DFT results

DFT-PBE run on Hf₄CN₃ in Pm3̄m, Zr incorporated on the Hf sublattice (Zr_Hf) (next to 2 C and 4 N), 1/16 substitution finished: electronic density of states near the Fermi level (within about 0.4 eV) = 0.284 states/eV per atom
DFT (LDA) run on CuPt-ordered Ga₂PAs, neutral vacancy on the Ga sublattice (V_Ga) (next to 1 As and 3 P), 28-atom host supercell, chemical potentials taken from the elemental phases (remark: doubtful: it includes the strain energy of another functional's geometry) finished: formation enthalpy = 4.4 eV
MACE-MPA-0 (machine-learned potential) run on Ca2TiRuO6 in P4/mmm finished: shear modulus (VRH average) = 68.54 GPa, Hill Young's modulus EH = 182.1 GPa, C11 = 260.4 GPa, C12 = 147.1 GPa, C13 = 119.8 GPa, C33 = 294.9 GPa
DFT-r2SCAN run on WMoN(110) in I4₁md, thickness t = 7.5 Å (remark: doubtful: it includes the strain energy of another functional's geometry) finished: surface energy = 2.9 J/m^2
PET-OMat-S (machine-learned potential) run on GeSi₃C₃Sn in P3m1 (remark: without LO-TO splitting) finished: ω_max(Γ) = 794 cm^-1
SCAN run on SnGe₅Si₂ in P3m1, Bi incorporated on the Sn sublattice (Bi_Sn), 1/4 substitution (remark: doubtful: it includes the strain energy of another functional's geometry) finished: substitutional energy = 1.1 eV
DFT-PBEsol run on Ni₃S₄ in I4₁/amd, Mg incorporated on the Ni sublattice (Mg_Ni) (4-fold site), 1/12 substitution finished: substitutional energy = -0.3 eV
DFT-PBEsol run on Ga₂Al₂As₃P in Pm, Fe incorporated on the Ga sublattice (Fe_Ga) (next to 2 As and 2 P), 1/8 substitution (remark: doubtful: the moment doesn't fit the electron count, so bands are partly filled on this k-mesh) finished: net spin magnetic moment per cell = 4.787 Bohr magnetons, maximum spin magnetic moment on a single atom = 3.261 Bohr magnetons
DFT (LDA) run on Hg₄TeSe₃ in P4̄3m finished: E_f = -0.2 eV per atom
PET-OMat-S (machine-learned potential) run on Sn₃SiS₈ in C2 finished: shear modulus (VRH average) = 11.58 GPa, Hill Young's modulus EH = 27.11 GPa, ω_max(Γ) of the simulation cell = 536.4 cm^-1, Poisson's ratio (Voigt–Reuss–Hill average) = 0.171, longitudinal wave speed cL in a polycrystal = 3.040 km/s, transverse sound velocity vt of the polycrystalline aggregate = 1.915 km/s
rSCAN run on 2H-MoTe2 in P63/mmc, sheet, 2 layers finished: E_vac − E_CBM = 4.0 eV; vs experiment: MoTe2 (P63/mmc): electron affinity = 4.14 eV (film, 5.6 nm, UPS valence edge combined with the Tauc gap)
DFT-r2SCAN run on CoNi₂Si₆ in Immm finished: volume per atom = 13 Å^3/atom
DFT-PBEsol run on rock-salt SnC(001), thickness t = 9.5 Å (remark: doubtful) finished: electronic density of states near the Fermi level (within about 0.2 eV) = 0.423 states/eV per atom
DFT (LDA) run on Ta₄CP₃ in Pm3̄m finished: E_f = -0.3 eV per atom
DFT-r2SCAN run on Mg4ZnO5 in R-3m, Cu substituting for Zn, 1 in 4 finished: net spin magnetic moment per cell = 1 Bohr magnetons, maximum spin magnetic moment on a single atom = 0.679 Bohr magnetons
DFT-PBEsol run on TaMoC₂ in Imm2 (remark: without LO-TO splitting) finished: ω_max(Γ) = 637 cm^-1
DFT-r2SCAN run on lautite (CuAsS), (010) surface, thickness t = 5.7 Å (remark: doubtful: it includes the strain energy of another functional's geometry) finished: surface energy = 0.5 J/m^2
r2SCAN+rVV10 run on PbPTe₃ in R3̄, atomically thin sheet, 1-layer-thick film finished: cleaving energy = 0.2 J/m^2
DFT-PBEsol run on In₂Ga₃As₅ in C2 finished: E_f = -0.3 eV per atom
PET-OMAD-S (machine-learned potential) run on Pt₂Al₃(101̄0) in P3̄m1, thickness t = 10.9 Å finished: surface energy = 2.1 J/m^2
DFT-r2SCAN run on ZrNi, (001) film, about 8 Å thick finished: work function = 3.9 eV
r2SCAN+D3(BJ) run on Bi₃SbTe₆ in Pm, atomically thin sheet, layer count 2 (remark: doubtful) finished: valence band maximum below the vacuum level = 5.2 eV
DFT-r2SCAN run on Pb4Al2TaNbO12 in I4/mmm, neutral Al interstitial, 40-atom cell, from the pure elements (remark: doubtful: it includes the strain energy of another functional's geometry) finished: formation enthalpy = 1.8 eV
DFT-PBE run on Ni₂AlAs(010) in Pmn2₁, thickness t = 10.8 Å finished: average distance from each atom to its closest neighbor = 2.363 angstrom, slab thickness d between the centres of the outermost atoms = 9.840 angstrom, minimum interatomic distance = 2.311 angstrom
PET-OMat-S (machine-learned potential) run on Cs4PBr in R-3m, (11-20) surface, 12.5 Å film finished: surface energy = 0.1 J/m^2
PET-OMat-S (machine-learned potential) run on TiWCP in R3m finished: volume per atom = 13 Å^3/atom
DFT-r2SCAN run on Ni, film with its surfaces parallel to the (0001) planes, approximately 12 Å thick finished: work function = 4.9 eV
HSEsol run on HfTiO₄(100) in C2, thickness t = 4.9 Å finished: theoretical Eg = 5.5 eV; vs experiment: HfTiO4 (orthorhombic, Pbcn): optical gap = 3.42 eV (film, as deposited, indirect allowed transition, XPS Hf:Ti 0.48:0.52, optical absorption)
DFT-PBEsol run on Ag₂InGaSe₄ in C2, neutral Se-on-In antisite defect (Se_In), 32-atom supercell at +2.4% equibiaxial strain parallel to (110), pure elements as reservoirs finished: formation enthalpy = 2.6 eV
PBE+D3(BJ) run on Zn₂Sn₂Se₃Te₃ in Cm, atomically thin sheet, layer count 2 finished: cleaving energy = 0.4 J/m^2
DFT-r2SCAN run on CdO, film with its surfaces parallel to the (110) planes, ~9 Å thick, outermost Cd replaced by Mg finished: E_vac − E_CBM = 4.3 eV
rigid-ion Morse (force field) run on MnSnO3 in R3c (remark: not the ground state) finished: volume per atom = 12 Å^3/atom; vs experiment: MnSnO3 (R-3): volume = 12.02 Å³/atom (diffraction)